r²SCAN+D3(BJ)+SOC gives AuF2 (Cmce) (remark: doubtful: a missing or small moment may come from starting with too little spin, or none) a density of states N(E) averaged over approximately E$_{F}$ ± 0.2 eV of 0.356 states/eV per atom.

In experiments on CH6BF4N3 (R3m), the volume is 9.73 Å³/atom (diffraction). rVV10 predicts that CH$_{6}$BF$_{4}$N$_{3}$ (#160) has a mean atomic volume of 8.9 A^3/atom.

When unstrained Ga1 In1 O3 (P63/mmc) is measured, the volume is 11.42 Å³/atom (diffraction). HSE06 hybrid DFT gives Ga1 In1 O3 (#169) (uniaxial [0001] strain of -1%) a mean atomic volume of 16.0 A^3/atom.

r2SCAN meta-GGA predicts that Y3Al3In2N8 (P2/m) has a harmonic mean of the directional hole effective masses of 0.682 m_e.

DFT (PBEsol) gives Mo5 W2 (#139) a B$_{0}$ of 293 GPa.

Measurements on unstrained Sc2O3 (cubic, Ia-3) find a band gap of 6.0 eV. LDA+U gives Sc2O3 (P63/mmc) (on the lattice of Ga2O3) a calculated minimum direct band gap of 3.297 eV.

r2SCAN meta-GGA predicts that Sn3Zn2Te5 (R-3m) (at 4 GPa) has a mean atomic volume of 26.6 A^3/atom.

PET-MAD-S 1.6 (machine-learned potential) gives Ba1 O8 Sb5 (#83) a mean atomic volume of 16.9 A^3/atom.

In experiments on unstrained ZrSiO4 (zircon, I41/amd), the refractive index is 1.92 (at 589 nm, 298 K). HSE06+BSE predicts that zircon-type ZrSiO$_{4}$ (under biaxial strain of +2% in the (110) plane, other dimensions fixed) has a ground-state direct-exciton binding energy of 0.891 eV, a first bright exciton energy E$_{X}$ of 5.627 eV and a n(589 nm) with excitonic effects of 2.046.

Measurements on unstrained LiNbO3 (R-3) find a volume of 11.26 Å³/atom (diffraction). DFT (PBEsol) gives ilmenite-type lithium metaniobate (#148) (uniaxial [1-100] strain of +1.5%) a mean atomic volume of 11.1 A^3/atom.

r2SCAN meta-GGA predicts that Al5 Ru1 Ti4 (#123) has a B$_{0}$ of 129 GPa.

r2SCAN meta-GGA gives Bi1 La1 S1 (#129) (biaxially strained by -1.6% in the (001) plane) (remark: doubtful: the k-mesh, or the interpolation on it, may be too coarse) a density of states N(E) averaged over approximately E$_{F}$ ± 0.2 eV of 0.081 states/eV per atom.